Simulation summary

## orthorhombic SrZrN₂ (Imma)
MACE-MPA-0 (machine-learned potential) results
V/N: 14.7 Å³/atom

## monoclinic Pt₂Pd₈Sn (C2/m)
r2SCAN+rVV10 results
V/N: 15.1 Å³/atom

## La2PdGa10 (I4/mmm)
PBEsol results
V/N: 19.1 Å³/atom

## rhombohedral BaZrO₃ (R3̄c)
PBEsol results
V/N: 14.6 Å³/atom
lab value: BaZrO3 (Pm-3m): volume 14.73 Å³/atom (diffraction)

## monoclinic AgPdZnSi₂ (C2)
PBEsol results
V/N: 16.5 Å³/atom

## triclinic Hf₈AlGa₃S₂ (P1)
r2SCAN results
V/N: 18.7 Å³/atom

## cubic Mg₆SiCTe₂ (Fm3̄m)
revTPSS results
V/N: 21.3 Å³/atom

## CsRb3Te2Cl8Br4 (P-4m2)
r2SCAN+SOC results
V/N: 32.9 Å³/atom

## orthorhombic CdZn₃S₃Te (Imm2)
Stillinger-Weber (force field) results
V/N: 23.3 Å³/atom

## GeO2 (Pna21)
r2SCAN+rVV10 results
V/N: 14.7 Å³/atom
lab value: GeO2 (P42/mnm): volume 9.22 Å³/atom (diffraction)

## monoclinic Tl₃AlGa₂Se₄Te₂ (Cm)
rVV10 results
V/N: 31.1 Å³/atom

## tetragonal YbBi₂O₄I (P4/mmm)
MACE-MPA-0 (machine-learned potential) results
V/N: 19.6 Å³/atom
lab value: volume 17.92 Å³/atom (diffraction)